PBEsol gives strontium selenate (I41/a, #88) (under biaxial strain of -2.25% in the (001) plane, other dimensions fixed) a static εr of 10.

r²SCAN predicts that CsRbHOBr (Cm, #8) (remark: doubtful: the cells may differ in a second way, such as a distortion that only some of them made, so their differences needn't come from the stated change) has a static εr of 8.

r²SCAN gives orthorhombic MgSiN2 (Pna21) (+1.5% biaxial strain in the (100) plane) a static εr of 9. Experiment gives unstrained MgSiN2 (Pna21) a static permittivity of 10 (powder).

PBEsol predicts that ordered Mg0.2Zn0.8Se (I-4m2, #119) (under biaxial strain of -4.5% in the (001) plane, other dimensions fixed) has a static εr of 9.

r²SCAN predicts that cubic diamond (carbon) (+1.12% [001]/[110] shear strain) has a static εr of 6. In experiments on unstrained C (diamond, Fd-3m), the static permittivity is 5.5.

PBEsol predicts that ordered BaS0.25Se0.75 (P4/mmm, #123) has a static εr of 15.

r²SCAN predicts that magnesium silicon arsenide (Pna21, #33) has a static εr of 11.

PBEsol gives CdLu2SiO6 (R-3, #148) a static εr of 15.